crystal  space group  system  lab value  theory  remark  result
Rb4CdMn3F12 (rubidium cadmium manganese fluoride)  Cmmm  -  -  PBE+U  -  net spin moment 0.25 μ_B/atom
Ga2TeSe  Pbcm  -  -  PET-MAD-S 1.6 (machine-learned potential)  -  formation energy from the elements -0.36 eV/atom
NbMoTe4 (niobium molybdenum telluride)  P-6m2  -  -  rev-vdW-DF2  -  atomic volume 25.9 Å3/atom
InAlAsSb  P3m1  -  -  PBEsol  -  formation energy from the elements -0.18 eV/atom
GeSi5C6  P3m1  -3% uniaxial strain along [11-20]  -  PBE  -  harmonic mean of the directional hole effective masses 0.582 m₀
ScTaInC (scandium tantalum indium carbide)  P63mc  +1.6% biaxial strain in the (0001) plane, other dimensions held  -  PBE  -  electronic density of states near the Fermi level (within about 0.2 eV) 0.275 states/eV per atom
CaPbSn2O6  Pmm2  on the lattice of CaPbZr2O6  -  mBJ  -  harmonic mean of the directional hole effective masses 2.721 m₀
VReS4 (vanadium rhenium sulfide)  -  2D slab, on the lattice of MoReS4  -  PBE  -  EA 4.74 eV
Sc3CoC4 (scandium cobalt carbide)  Immm  -  -  PBEsol  -  electronic density of states near the Fermi level (within about 0.2 eV) 0.383 states/eV per atom
Sb2GaP2As  Imm2  -  -  PBEsol  -  atomic volume 20.9 Å3/atom
famatinite-type Ga3AlAs4  -  +1.5% biaxial strain in the (100) plane, other dimensions held  Ga0.75Al0.25As (alloy, F-43m): band gap = 1.81 eV (film, 300 K, direct, reflectivity)  HSE06@PBE  -  calculated direct gap E_g,dir 1.283 eV
SnGe3  P-3m1  +1.6% biaxial strain in the (0001) plane  -  PBEsol  -  atomic volume 26.3 Å3/atom
zinc pyroarsenate  C2/m  +2% uniaxial strain along [010]  -  HSE06@PBE  -  calculated electronic band gap 4.11 eV
Sn3Pb3C4Ge2  P3m1  at 3 GPa  -  LDA  -  electronic density of states near the Fermi level (within about 0.4 eV) 0.197 states/eV per atom
TaW4GeSi9  I4mm  -  -  PBE  -  atomic volume 14.1 Å3/atom
pyrochlore LHO  Fd-3m  -  -  B3LYP+D3(BJ)-ATM  -  calculated direct gap E_g,dir 6.270 eV
In3GaTe2Se2  C2  -1.6% uniaxial strain along [001]  -  HSE06  -  calculated electronic band gap 0.69 eV
Hf3SnO8 (hafnium tin oxide)  I-42m  -  -  SevenNet-l3i5 (machine-learned potential)  -  lowest q = 0 optical phonon frequency ν_opt (minus sign if imaginary) 22.02 cm-1
CoIrAl2  P4/mmm  -  -  LDA  -  electronic density of states near the Fermi level (within about 0.2 eV) 0.385 states/eV per atom; mean magnitude of the group velocity on the Fermi surface 3.414 10⁵ m/s; maximum spin magnetic moment on a single atom 0.000 Bohr magnetons
MnPS3  C2/m  -  -  rev-vdW-DF2  not the ground state  net spin moment 0.98 μ_B/atom
Mg3B2S6  Pnnm  -  -  MACE-MPA-0 (machine-learned potential)  -  atomic volume 18.4 Å3/atom
YInP2 (yttrium indium phosphide)  P4/mmm  -  -  SevenNet-l3i5 (machine-learned potential)  -  bulk modulus B_0 79 GPa
Ba2Mn3Ge (barium manganese germanide)  Pmc21  -  -  PBE  -  formation energy from the elements 0.22 eV/atom
1T-niobium(IV) selenide  -  -  -  optB88-vdW  -  lowest q = 0 optical phonon frequency ν_opt (minus sign if imaginary) 144.3 cm-1
Nb3B4 (niobium boride)  Immm  -3% biaxial strain in the (001) plane  -  PBE  -  distance from Nb to its farthest first-shell neighbor 2.652 Å; ε_⊥ (normal to the (001) plane) 1.905 %
defect chalcopyrite cadmium gallium sulfide  I-4  -3% uniaxial strain along [100]  unstrained CdGa2S4 (I-4): volume = 22.37 Å³/atom (diffraction)  PBEsol  -  atomic volume 22.1 Å3/atom
ScGaZnO4 (scandium gallium zinc oxide)  R3m  on the lattice of InGaZnO4  -  PBEsol+D3(BJ)  -  calculated electronic band gap 2.29 eV
CaMgF4 (calcium magnesium fluoride)  Cmmm  +1.2% uniaxial strain along [100]  -  PBE  -  lowest q = 0 optical phonon frequency ν_opt (minus sign if imaginary) 72.24 cm-1; average electronic part of the relative permittivity 2.042; n_∞ (orientational average) 1.429
SbGaSe2Te  Cm  +3.6% uniaxial strain along [001]  -  LDA  -  electronic density of states near the Fermi level (within about 0.2 eV) 0.179 states/eV per atom
zinc-blende cadmium(II) selenide  -  -  zone-centre TO phonon = 169 cm⁻¹ (zincblende, 300 K)  PBE  without LO-TO splitting  highest phonon wavenumber at q = 0 (without LO–TO splitting) 158 cm-1
tungsten mononitride  P63/mmc  -  -  PBE  -  lowest q = 0 optical phonon frequency ν_opt (minus sign if imaginary) 76.17 cm-1
K2TaNbO6 (potassium tantalum niobium oxide)  P4/mmm  +4.5% shear strain between [110] and [001]  -  r2SCAN+rVV10  -  calculated direct gap E_g,dir 2.359 eV